Computed values

VTiGe (I4/mmm) / r²SCAN (remark: without LO-TO splitting) / highest zone-center phonon: 322 cm-1
tellurium(IV) oxide (Fdd2), biaxial ε∥ = +1%, (001) plane / r²SCAN (remark: without LO-TO splitting) / highest zone-center phonon: 757 cm-1 [experimental value: TeO2 (P41212): highest zone-centre phonon = 786 cm⁻¹ (at 85 K, by Raman scattering, on a single crystal)]
CsFeF6 (R-3m) / GGA-PBEsol (remark: without LO-TO splitting) / highest zone-center phonon: 667 cm-1
TiPt4Al (Cmmm), +3% biaxial strain in the (001) plane / r²SCAN (remark: without LO-TO splitting) / highest zone-center phonon: 365 cm-1
InSc5N6 (Pmmm) / GGA-PBEsol (remark: without LO-TO splitting) / highest zone-center phonon: 630 cm-1
ceria (ceric oxide), biaxial ε∥ = -4.5%, (110) plane / LDA+U (remark: without LO-TO splitting) / highest zone-center phonon: 540 cm-1 [experimental value: unstrained CeO2 (cubic fluorite, Fm-3m): highest zone-centre phonon = 462 cm⁻¹ (powder, Raman spectroscopy)]
LaKSeTe (R3m) / PET-OMAD-S (machine-learned potential) (remark: without LO-TO splitting) / highest zone-center phonon: 144 cm-1
Hg5MgS2Te4 (P3m1) / MACE-MPA-0 (machine-learned potential) (remark: without LO-TO splitting) / highest zone-center phonon: 255 cm-1
Pb2Al2KCs (P4mm) / GGA-PBEsol (remark: without LO-TO splitting) / highest zone-center phonon: 245 cm-1
Au2SbTe (P-6m2) / GGA-PBEsol (remark: without LO-TO splitting) / highest zone-center phonon: 153 cm-1
NiZrTi2 (P4/mmm) / GGA-PBEsol (remark: without LO-TO splitting) / highest zone-center phonon: 253 cm-1
Zn2Ir3La (P6/mmm) / GGA-PBEsol (remark: without LO-TO splitting) / highest zone-center phonon: 286 cm-1
Mg5CdZn4Sn2 (I4/mmm), +1.6% biaxial strain in the (001) plane / r²SCAN (remark: without LO-TO splitting) / highest zone-center phonon: 237 cm-1
ZrTaB4 (P6/mmm) / r²SCAN (remark: without LO-TO splitting) / highest zone-center phonon: 797 cm-1
Ga4La4SeS (C2/m) / SevenNet-l3i5 (machine-learned potential) (remark: without LO-TO splitting) / highest zone-center phonon: 203 cm-1
In3As2 (R-3m), on the lattice of Sc3As2 / HSE06 (remark: without LO-TO splitting) / highest zone-center phonon: 162 cm-1